Computed values

| crystal | symmetry | case | theory | remark | volume [A^3/atom] | lab value |
|---|---|---|---|---|---|---|
| Co3NiSi8 | C2/m | ε_[010] = -1%, uniaxial | PBEsol | - | 12.5 | - |
| Al2PSb | P4/mmm | - | PBEsol | - | 19.7 | - |
| MgCuVO4 | Cmcm | - | PBE+U | - | 11.4 | - |
| YInN2 | R-3m | - | PBE | - | 13.8 | - |
| Li2TaNbO6 | C2 | ε_[001] = +3%, uniaxial | PET-MAD-S 1.6 (machine-learned potential) | - | 12.2 | - |
| TaRe | Cmmm | +0.5% uniaxial strain along [010] | LDA | - | 15.6 | - |
| BaCaMg2Zn2 | Amm2 | (100)-plane biaxial strain: +2% | PBE | - | 27.2 | - |
| Sn2Ge5Si | P3m1 | ε_[0001] = +2.25%, uniaxial | LAK | - | 27.3 | - |
| Bi2S3 | R-3m | ε_[11-20] = -2%, uniaxial | CHGNet 0.3.0+D3(BJ) (machine-learned potential) | - | 25.2 | unstrained Bi2S3 (Pnma): volume 25.35 Å³/atom (diffraction) |
| In4Ga2PAs5 | C2 | - | PET-OMat-S (machine-learned potential) | - | 27.1 | - |
| Pt2Ni2GeSi3 | Pm | (001)-plane biaxial strain: -0.8% | PBEsol | - | 13.6 | - |
| InI | Cmcm | - | MACE-MPA-0 (machine-learned potential) | - | 40.1 | volume 37.35 Å³/atom (diffraction) |
| HfTiGe2O8 | I-4m2 | - | MACE-MPA-0 (machine-learned potential) | - | 11.3 | - |
| Sr2PbSnO6 | I4/m | at 6 GPa | PET-OMat-S (machine-learned potential) | - | 13.9 | - |
| Ag2NiSn | F-43m | ε_[001] = -1%, uniaxial | PBE | - | 17.1 | - |
| Ba2ZrTiO6 | P4mm | - | PBE | - | 14.2 | - |
| BaSrIrO4 | I4mm | +1.2% biaxial strain in the (001) plane | MACE-MPA-0 (machine-learned potential) | - | 15.3 | - |
| Sr2GeTe3 | P-3m1 | - | SevenNet-0 (machine-learned potential) | - | 34.0 | - |
| B2 NiSi | Pm-3m | - | PBE | - | 11.4 | NiSi (Pnma): volume 12.15 Å³/atom (diffraction) |
| t-ZrO2 | - | (001)-plane biaxial strain: +3.6% | rigid-ion Morse (force field) | doubtful | 11.7 | unstrained ZrO2 (P42/nmc): volume 11.13 Å³/atom (diffraction) |
| GeSi3O8 | P2/m | ε_[100] = -2.4%, uniaxial | PET-OMat-S (machine-learned potential) | - | 8.4 | - |
| LiSn2B4 | Amm2 | - | LDA | - | 15.3 | - |
| ZrSi2O6 | C222 | - | rigid-ion Morse (force field) | - | 17.7 | - |
| SnSi2O6 | C2 | - | optB88-vdW | - | 13.7 | - |